Computed values

| Formula | Symmetry | System | experimental value | Theory | Remark | Result |
|---|---|---|---|---|---|---|
| rhombohedral Li₄Ag₂PbBi | R3m | In_Li (next to 4 Ag and 4 Li), substituted fraction x = 1/16 | - | PBE | doubtful: it includes the strain energy of another functional's geometry | substitution energy 0.92 eV |
| monoclinic In₂Al₂PAs₃(010) | Cm | 6.1 Å slab | - | LDA | - | mean nearest-neighbour distance 2.436 Å; distance between the top and bottom atomic planes of the slab 4.778 Å; minimum distance between any two atoms 2.325 Å |
| orthorhombic ordered Si₀.₅Ge₀.₅ | Ama2 | - | - | PBE | - | length of lattice vector a 3.960 Å; lattice constant b 11.20 Å; c-axis length 7.921 Å; mass per unit volume 3.808 g/cm³; mean nearest-neighbour distance 2.398 Å; mean Ge–neighbor distance (4 nearest neighbors) 2.442 Å |
| WSSe | P3m1 | sheet, 3 layers | - | r²SCAN | doubtful | valence band maximum below the vacuum level 5.83 eV |
| cubic cesium aluminate | Fd3̄m | - | a = 8.098 Å (diffraction) | LDA | - | length of lattice vector a 8.059 Å |
| tetragonal TiWNi₂(110) | P4/mmm | 3.7 Å slab | - | r2SCAN+rVV10 | - | vacuum work function 4.17 eV |
| trigonal ordered GaTe₀.₅Se₀.₅ | P3m1 | sheet, thickness 1 layer | GaTe0.5Se0.5 (alloy, monoclinic, C2/m): band gap = 1.8 eV (nanostructure, photoluminescence) | HSE06@PBE | - | computed band gap 1.92 eV |
| trigonal InGa₃As₂Sb₂(112̄0) | P3m1 | 6.4 Å slab | - | r²SCAN | - | E_vac − E_CBM 4.52 eV |